formula	space group	system	theory	result	experiment
NaAlSnTeSe3	P1	at 6 GPa	HSE12	calculated energy gap 2.81 eV	-
InGa2AlAs4	Pmm2	-	SOGGA	lowest ω_opt(Γ) (< 0 if imaginary) 48.96 cm-1	-
cubic BAs	F-43m	at 12 GPa	PET-OMAD-S (machine-learned potential)	atomic volume 12.6 Å3/atom	BAs (F-43m) at ambient pressure: volume 13.63 Å³/atom (diffraction)
orthorhombic Ga3AlPAs3	Pmm2	+1.5% axial strain along [010] at fixed cross-section	DFT (r2SCAN)	nearest-neighbor distance averaged over all atoms 2.434 angstrom; shortest As–neighbor distance in the first coordination shell 2.452 angstrom; longest As bond length in the first coordination shell 2.464 angstrom	-